Simulation summary

formula & space group & case & experiment & theory & remark & result \\
\hline
karrooite (Ti$_{2}$MgO$_{5}$) & Cmcm, #63 & - & formation enthalpy = -2509 kJ/mol (298 K, NIST-JANAF thermochemical tables) & DFT (PBE) & - & E$_{form}$ -3.0 eV/atom \\
In3PAsSb & Cm & - & - & DFT (PBEsol) & - & cell volume per atom 29 Å³ per atom \\
Ta3Ga2 & P4/mbm & (100) surface, 6.9 Å film & - & DFT (PBE) & doubtful: it includes the strain energy of another functional's geometry & surface energy per unit area 2.6 J m-2 \\
AlGa(100) surface & Aem2, #39 & 18.3 Å thick & - & DFT (PBE) & - & work function 4.2 eV \\
Cd2Al3InO8 & R-3m & - & - & DFT-LDA & - & cell volume per atom 11 Å³ per atom \\
Ti$_{6}$ZrHfN$_{8}$ & P2/m, #10 & - & - & optB88-vdW & - & cell volume per atom 10 Å³ per atom \\
W$_{2}$S$_{3}$Se & P3m1, #156 & W$_\text{Se}^{0}$ center, supercell size: 24 atoms & - & rev-vdW-DF2 & - & net spin magnetisation per cell 2.001 Bohr magnetons; highest spin magnetic moment among all atomic sites 1.235 Bohr magnetons \\
Ga4Al2SbAs5 & Cm & - & - & DFT (PBEsol) & - & cell volume per atom 24 Å³ per atom \\
BiSbSeTe$_{2}$ & C2/m, #12 & ultrathin sheet, number of layers: 2 & - & DFT-LDA & - & ionisation energy 5.2 eV \\
Ga$_{2}$PAs & Cm, #8 & - & - & GFN1-xTB (tight binding) & - & cell volume per atom 23 Å³ per atom \\
HfSiO$_{4}$(010) surface & Cmmm, #65 & 6.6 Å thick & - & DFT (PBEsol) & doubtful: it includes the strain energy of another functional's geometry & surface energy per unit area 1.1 J m-2 \\
Ti$_{2}$ZrPb$_{3}$O$_{9}$ & Cmm2, #35 & V$_\text{Ti}^{0}$ center, 30-atom cell, μ$_{i}$ = μ$_{i}$(pure element) & - & MACE-MPA-0+D3(BJ) (machine-learned potential) & - & defect formation energy 11.8 eV \\
Cd$_{3}$Se$_{2}$S & Cc, #9 & - & - & PET-OMAD-S+D3(BJ) (machine-learned potential) & - & E$_{form}$ -0.5 eV/atom \\
W$_{2}$NbS$_{6}$ & Cm, #8 & - & - & PBE+D3(BJ) & - & cell volume per atom 18 Å³ per atom \\
Al$_{2}$GaInO$_{6}$ & Cm, #8 & - & - & DFT-LDA & - & calculated largest gap near E$_{F}$ 2.599 eV; calculated HOMO-LUMO energy gap ΔE$_{HL}$ 2.599 eV \\
CuNb & P6$_{3}$/mmc, #194 & Sc$_\text{Nb}$ center, 1 out of 16 & - & DFT (PBEsol) & - & lattice parameter a 4.000 angstrom; unit-cell edge length c 4.654 angstrom; mean dopant-site bond length (CN = 6) 2.621 angstrom; relative change in mean atomic volume 0.709 % \\
NbSiAs & P4/nmm, #129 & Ge$_\text{Si}$ center, 1 out of 8 & - & DFT (PBEsol) & - & mean density of states in a window of roughly ±0.4 eV centred on E$_{F}$ 0.241 states/eV per atom \\
YKF$_{2}$I$_{2}$ & R3m, #160 & - & - & HSEsol & - & calculated largest gap near E$_{F}$ 1.203 eV; calculated HOMO-LUMO energy gap ΔE$_{HL}$ 1.203 eV \\
Pb$_{2}$STe(11$\bar{2}$0) surface & R$\bar{3}$m, #166 & 8.9 Å thick & - & HSEsol & - & ionisation energy 5.1 eV \\
Rb2ClI & P4/mmm & - & - & r2SCAN meta-GGA & - & CBM effective mass 0.34 m_0 \\
InGaSeTe & P3m1 & sheet, 3 layers & - & HSE06@PBE & - & calculated band gap 0.9 eV \\
O3-ScNaO$_{2}$(11$\bar{2}$0) surface & - & 7.9 Å thick & - & DFT (PBEsol) & - & electron affinity 1.5 eV \\
TaTiSi$_{2}$ & Immm, #71 & - & - & MACE-MPA-0 (machine-learned potential) & - & bulk modulus B$_{0}$ 165 GPa \\
Sn$_{3}$GeO$_{8}$ & Cmmm, #65 & substitutional vanadium impurity at the Sn site (site 1 of 2), 1 out of 6 & - & r2SCAN meta-GGA & - & net spin magnetisation per cell 1 Bohr magnetons; highest spin magnetic moment among all atomic sites 1.010 Bohr magnetons \\